Computed values

GGA-PBE predicts that KAgBrI (R3m) (at 0.5 GPa) has a computed band gap of 2.15 eV.
HSE06@PBE predicts that ZrSi₅N₈ (I-4) (+1.5% equibiaxial strain in (001), other strain components zero) has a computed band gap of 4.70 eV.
r²SCAN predicts that Ga₅AlBi₆ (P3m1) has a computed band gap of 0.00 eV.
HSEsol gives zirconium orthogermanate (ZrGeO₄) (P-42₁m) a computed band gap of 4.24 eV.
In experiments on Cu2CdSnSe4 (I-42m) at ambient pressure, the band gap is 0.96 eV. r²SCAN predicts that copper cadmium tin selenide (Cu₂CdSnSe₄) (P-3m1) (at 5 GPa) has a computed band gap of 0.00 eV.
GW (G0W0@PBE) gives W₂Se₃Te (P3m1) a computed band gap of 1.21 eV.
WC gives InGaAl₂N₄ (P3m1) (biaxially strained by -2% in the (0001) plane) a computed band gap of 1.10 eV.
rev-vdW-DF2 gives Pb₂ZrSnO₆ (R3m) (at 2.5 GPa) a computed band gap of 3.04 eV.
GLLB-SC predicts that NaLi₃Ta₂Nb₂O₁₂ (Cm) has a computed band gap of 6.05 eV.
GW (G0W0@PBE) predicts that Cu₂InGaO₄ (P-3m1) has a computed band gap of 1.43 eV.
LAK predicts that SnSiAs₂ (P3m1) has a computed band gap of 0.00 eV.
GGA-PBE gives InScAlN₃ (Cm) (lattice parameters set to InGaAlN₃ values) a computed band gap of 2.11 eV.